Computed values

Crystal & Space group & Case & Functional & Remark & Result & experiment \\
\hline
cubic Hf3N4 & I-43d & -1.5% uniaxial strain along [110] & DFT (PBEsol) & - & volume 10.4 Å³/atom & unstrained Hf3N4 (I-43d): volume = 10.75 Å³/atom (diffraction) \\
ordered In0.875Al0.125 & Fm-3m, #225 & - & DFT-LDA & doubtful & density of states within about 0.2 eV of the Fermi level 0.452 states/eV per atom & - \\